According to HSE, Ga4Al2AsSb5 (No. 5) (under biaxial strain of -1% in the (001) plane) has a unit-cell parameter a of 13.43 Å, a b lattice parameter of 6.006 Å, a unit-cell parameter c of 8.620 Å, a ρ_calc of 5.104 g/cm³, an average nearest-neighbour interatomic distance of 2.567 Å and a smallest first-neighbour distance of antimony of 2.616 Å.
According to HSE, Zn4S2SeTe (No. 6) (under biaxial strain of -2.4% in the (001) plane) has a calculated minimum direct band gap of 1.571 eV, a reciprocal of the direction-averaged inverse hole effective mass of 0.336 m_e, an E_strain of 9.766 meV/atom and a direction-averaged in-plane stress σip (positive for tension) of -2.890 GPa.
At the LDA level, AgPbOBr (No. 129) (pressure: 4 GPa) shows a calculated minimum direct band gap of 0.435 eV.
At the PET-OMat-S+D3(BJ) (machine-learned potential) level, Ga8Te5Se3 (No. 6) (Pm configuration, 53% heteroatomic pairs) shows a mean atomic volume of 28.0 A^3/atom.
At the PBEsol+DMFT level, Sc4CoCu3 (No. 123) shows a maximum long-time d-shell magnetic moment in the paramagnetic phase of 0.346 μ_B, a largest unscreened (instantaneous) d-shell local moment of 1.446 μ_B and a mass enhancement m*/m of 1.215.
According to GGA-PBEsol, SmAg2Ge2 (No. 139) (+2% (001) biaxial strain, out-of-plane dimension fixed) has a net magnetic moment μ of 1.15 Bohr magnetons per atom.
As measured, unstrained K2MnS2 (Ibam) has a volume of 27.06 Å³/atom (diffraction). At the MACE-MPA-0+D3(BJ) (machine-learned potential) level, K2MnS2 (Ibam) (+1.5% uniaxial strain along [100]) shows a mean atomic volume of 26.9 A^3/atom.
At the GGA-PBEsol level, Ti2CrCoPt2Al2 (No. 22) shows a mean atomic volume of 13.6 A^3/atom.
When LiBi4Nb3O14 (C2/c) is measured, the band gap is 3.0 eV. According to HSE, LiBi4Nb3O14 (No. 15) has a calculated minimum direct band gap of 4.193 eV and a reciprocal of the direction-averaged inverse hole effective mass of 1.150 m_e.
At the MS-B86bl level, Re5Ga (No. 65) shows a mean atomic volume of 14.5 A^3/atom.
According to GGA-PBEsol, PtIr2Si2 (No. 164) has an enthalpy of formation of -0.60 eV/atom.
Experimentally, BaNbO3 (Pm-3m) at ambient pressure has a volume of 13.18 Å³/atom (diffraction). According to HSE, cubic perovskite BaNbO3 (No. 221) (pressure: 2 GPa) has a mean atomic volume of 13.4 A^3/atom.
At the HSE level, Ca5MgTe5S (No. 8) (+1.5% (100) biaxial strain, out-of-plane dimension fixed) shows an average nearest-neighbour interatomic distance of 2.968 Å, a smallest first-neighbour distance of calcium of 2.976 Å and a longest Ca bond length in the first coordination shell of 3.362 Å.
According to r²SCAN, Cd6TeSe5 (No. 1) has an enthalpy of formation of -0.63 eV/atom.
According to GGA-PBEsol, NdSiO (No. 12) (remark: not the ground state) has an enthalpy of formation of -2.12 eV/atom.
According to GGA-PBEsol, ZnTl3AsSe4 (No. 1) (under biaxial strain of +1% in the (001) plane) has an E_strain of 0.839 meV/atom and a direction-averaged in-plane stress σip (positive for tension) of 0.502 GPa.
According to r²SCAN, CaRuPb2O6 (No. 148) (uniaxial [1-100] strain of +3%) has a density of electronic states g(E) within roughly 0.2 eV on either side of the Fermi level of 0.206 states/eV per atom, a DOS spin polarization near EF of 98.33 %, a maximum site-projected spin moment of 1.329 μ_B, an E_strain of 3.984 meV/atom and a tension-positive uniaxial stress of 3.014 GPa.
According to GGA-PBEsol, NbW2AlC2 (No. 194) has an enthalpy of formation of -0.25 eV/atom.
At the MACE-MPA-0 (machine-learned potential) level, ScAlO3 (P21/m) shows a softest optical mode frequency at q = 0 (negative if unstable) of 119.2 cm^-1.
According to PET-OMAD-S (machine-learned potential), Zr2PdAuGa2 (P3m1) (P3m1 order with 50% unlike pairs) (remark: doubtful: the cell's symmetry or starting geometry may have kept it from a lower structure) has an energy measured from that of the P-3m1 ordering with an unlike-pair fraction of 25% of 8.874 meV/atom.
At the PBEsol+D3(BJ) level, GeBiTe3 (No. 148) (remark: doubtful: the gap is so narrow that the bands may be crossed or inverted) shows a calculated minimum direct band gap of 0.114 eV.
According to r²SCAN, Cu3Co (No. 71) has an enthalpy of formation of 0.16 eV/atom.
At the MVS level, LuZrInAl (P4mm) shows a density of electronic states g(E) within roughly 0.2 eV on either side of the Fermi level of 0.730 states/eV per atom and an avg. Fermi velocity vF of 3.581 10⁵ m/s.
According to TM, PtNO2F6 (No. 65) (pressure: 2 GPa) has a density of electronic states g(E) within roughly 0.2 eV on either side of the Fermi level of 0.582 states/eV per atom, a DOS spin polarization near EF of -81.07 % and a maximum site-projected spin moment of 0.461 μ_B.
According to PET-OMat-S (machine-learned potential), Ba2BiVN4 (No. 99) (pressure: 4 GPa) has a mean atomic volume of 17.7 A^3/atom.
At the rigid-ion Morse (force field) level, BaAl4O7 (No. 15) (uniaxial [001] strain of +2.4%) shows a mean atomic volume of 13.3 A^3/atom.
According to HSE12s, kesterite-type Cu2ZnSiS4 (same cell size and shape as Cu2ZnGeS4) has a Debye characteristic temperature from elastic data of 377.2 K.
In experiments on CBr2Se4 (Pna21), the volume is 26.82 Å³/atom (diffraction). At the rVV10 level, CBr2Se4 (No. 33) shows a mean atomic volume of 27.0 A^3/atom.
According to r²SCAN, orthorhombic CaVO3 (pressure: 4 GPa) has a longest Ca bond length in the first coordination shell of 2.601 Å and a volumetric change of -1.915 %.
According to GLLB-SC, CsBrCl2 (No. 194) (under biaxial strain of +3% in the (0001) plane) has a calculated minimum direct band gap of 4.760 eV.
According to HSE, PbZn4Te5 (No. 139) has a density of electronic states g(E) within roughly 0.2 eV on either side of the Fermi level of 0.259 states/eV per atom.
Measurements on Cu2NiSn (Fm-3m) find a volume of 13.26 Å³/atom (diffraction). According to MACE-MPA-0 (machine-learned potential), Cu2NiSn (No. 123) has a mean atomic volume of 13.9 A^3/atom.